Within HSE06 hybrid DFT, cubic LiCaCoH6 [F-43m] (+1% equibiaxial strain in (110)) is found to have a computed Eg (direct) of 4.502 eV.
Within evGW0@r²SCAN, Cd2HgZnS4 [R3m] (+1% uniaxial strain along [1-100]) is found to have a computed Eg (direct) of 1.537 eV.
B7NP6 [I-4m2] was studied in DD-r²SCANH, where its computed Eg (direct) equals 1.351 eV.
Within GW (G0W0 from HSE06), orthorhombic ordered In0.5Ga0.25Al0.25As [Pmm2] is found to have a computed Eg (direct) of 1.214 eV.
Sc3Ga2Al2N7 [R-3m] was studied in optB88-vdW, where its computed Eg (direct) equals 1.112 eV.
Experiment gives ZrIrSb (F-43m) a smallest direct gap of 1.9 eV (powder, diffuse reflectance). Within DD-RSH-CAM, half-Heusler ZrIrSb is found to have a computed Eg (direct) of 2.268 eV.
LiZrPtIn [F-43m] was studied in HSE06 hybrid DFT, where its computed Eg (direct) equals 2.113 eV.
When unstrained BaTiO3 (tetragonal, P4mm) is measured, the smallest direct gap is 3.13 eV (single crystal, 298 K, from k^2 extrapolation, optical absorption edge). orthorhombic BaTiO3 (sheared by +4.5% between the [010] and [001] axes) was studied in RS-DDH (remark: doubtful: the cell may not be fully relaxed), where its computed Eg (direct) equals 4.132 eV.
As measured, Al2S3 (α, P61) has a band gap of 4.1 eV (300 K). orthorhombic Al2S3 [Imm2] was studied in HSE06 hybrid DFT, where its computed Eg (direct) equals 3.054 eV.
Within DFT-LDA, trigonal Zr3S2Se4 [P3m1] (remark: doubtful: the gap is so narrow that the bands may be crossed or inverted) is found to have a computed Eg (direct) of 0.822 eV.
Within HSE06 hybrid DFT, cubic TiRhSb [F-43m] (in the TiRhBi lattice) is found to have a computed Eg (direct) of 2.250 eV.
Within HSE06 hybrid DFT, orthorhombic BaCaZnSb2 [Cmc2_1] is found to have a computed Eg (direct) of 0.816 eV.
tetragonal BaTiN2 [I-42d] (at 10 GPa) was studied in DFT (PBEsol), where its computed Eg (direct) equals 1.875 eV.
Within DFT (PBEsol), hexagonal Lu3Y2GaN6 [P-6m2] is found to have a computed Eg (direct) of 1.048 eV.
Within HSE06 hybrid DFT, rhombohedral ordered BiScS0.5Te2.5 [R3m] is found to have a computed Eg (direct) of 1.173 eV and a directionally averaged hole effective mass (harmonic mean) of 0.522 mₑ.
Cd3ZnSe4 [P3m1] was studied in GW (G0W0 from HSE06), where its computed Eg (direct) equals 1.878 eV.